Q: What does DFT-r2SCAN give for uranium tetraaluminide (UAl4) (Imma)?
A: The largest atomic moment is 2.38 μB, the magnetisation is 0.00 T, the size of the spin polarisation at Fermi level is 0.0 % and the lead of parallel spins over the best other order is -89 meV per magnetic atom.

In experiments on FeSn2 (I4/mcm), the ordered moment is 1.7 μB (for Fe, at 5 K).
Q: What does DFT-r2SCAN give for CuAl2-type iron distannide?
A: The largest atomic moment is 2.50 μB, the magnetisation is 0.00 T, the size of the spin polarisation at Fermi level is 0.0 % and the lead of parallel spins over the best other order is -63 meV per magnetic atom.

Q: What does DFT-r2SCAN give for BaLaCuO4 (C2/m)?
A: The largest atomic moment is 0.74 μB, the magnetisation is 0.00 T and the lead of parallel spins over the best other order is -55 meV per magnetic atom.

Q: What does DFT-r2SCAN give for RuAs (Pnma)?
A: The largest atomic moment is 0.32 μB, the magnetisation is 0.00 T, the size of the spin polarisation at Fermi level is 0.0 % and the lead of parallel spins over the best other order is -13 meV per magnetic atom.

Task: estimate the DFT-r2SCAN result for BaSrPtBi (F-43m) (remark: the magnetic order is undecided).
Answer: largest atomic moment 0.11 μB, magnetisation 0.02 T, size of the spin polarisation at Fermi level 28 % and lead of parallel spins over the best other order 2.1 meV per magnetic atom

Q: What does r²SCAN+rVV10 give for LuAcSi (I4/mmm)?
A: The largest atomic moment is 0.18 μB, the magnetisation is 0.00 T, the size of the spin polarisation at Fermi level is 0.0 % and the lead of parallel spins over the best other order is -5 meV per magnetic atom.

Q: What does DFT-r2SCAN give for hexagonal gadolinia?
A: The largest atomic moment is 6.84 μB, the magnetisation is 0.00 T and the lead of parallel spins over the best other order is -5 meV per magnetic atom.

Q: What does DFT-r2SCAN give for cerium nitride (CeN) (Fm-3m) (remark: the magnetic order is undecided)?
A: The largest atomic moment is 0.60 μB, the magnetisation is 0.25 T, the size of the spin polarisation at Fermi level is 66 % and the lead of parallel spins over the best other order is 3 meV per magnetic atom.

Task: estimate the r²SCAN+U result for Sr2CoMnO6 (P4/mmm).
Answer: largest atomic moment 2.60 μB, magnetisation 0.00 T, size of the spin polarisation at Fermi level 0.0 % and lead of parallel spins over the best other order -14 meV per magnetic atom

Q: What does DFT-r2SCAN give for Zr3Ti2Si3 (P6_3/mcm)?
A: The largest atomic moment is 0.27 μB, the magnetisation is 0.00 T, the size of the spin polarisation at Fermi level is 0.0 % and the lead of parallel spins over the best other order is -5 meV per magnetic atom.

Task: estimate the DFT-r2SCAN result for CeIr2Si2 (I4/mmm).
Answer: largest atomic moment 0.74 μB, magnetisation 0.00 T, size of the spin polarisation at Fermi level 0.0 % and lead of parallel spins over the best other order -11 meV per magnetic atom

Q: What does DFT-PBE give for CsPt2 (P6/mmm)?
A: The largest atomic moment is 0.36 μB, the magnetisation is 0.10 T, the size of the spin polarisation at Fermi level is 51 % and the lead of parallel spins over the best other order is 0.0 meV per magnetic atom.

Task: estimate the DFT-r2SCAN result for Dy5Pd2Al (I4/mcm) (remark: 4f moments left out).
Answer: largest atomic moment 0.05 μB, magnetisation 0.04 T and size of the spin polarisation at Fermi level 0.0 %

Task: estimate the DFT-r2SCAN result for Sr3GdRhO6 (R-3c) (remark: the magnetic order is undecided).
Answer: largest atomic moment 6.85 μB, magnetisation 0.52 T and lead of parallel spins over the best other order 0.0 meV per magnetic atom

Task: estimate the DFT-HSE06 result for CeHfN2 (R-3m).
Answer: largest atomic moment 0.90 μB and magnetisation 0.00 T

Task: estimate the r²SCAN+rVV10 result for Ni9S8 (Fm-3m).
Answer: largest atomic moment 1.17 μB, magnetisation 0.22 T, size of the spin polarisation at Fermi level 51 % and lead of parallel spins over the best other order 225 meV per magnetic atom